Crystal	Space group	Case	Theory	Volume [Å³/atom]	observed
intermetallic MoNi4	No. 87	-	SevenNet-l3i5 (machine-learned potential)	12	volume = 11.66 Å³/atom (diffraction)
RhCaO6I	No. 149	-	AM05	13	-
Cu3K2RbAsP	No. 160	-	OFR2	24	-
delafossite PdCoO2	R-3m	at 5 GPa	r2SCAN+rVV10	10	-
intermetallic CaAg3Ga2	No. 65	-	vdW-DF3-opt2	20	-
cerium oxyselenide (Ce2O2Se)	No. 164	-	GGA-PBEsol	19	-
In2C3N6	No. 155	-	SCAN+rVV10	14	-
V2SbS	R3m	-	OFR2	16	-
intermetallic VCu	No. 221	-	r²SCAN	13	-
Sn2ZrS3Se3	No. 156	-0.75% uniaxial strain along [11-20]	sX-LDA	24	-
Ag2ZnSiTe4	No. 121	-	r²SCAN	30	-
CdHgZn2S4	R3m	-	Stillinger-Weber (force field)	22	-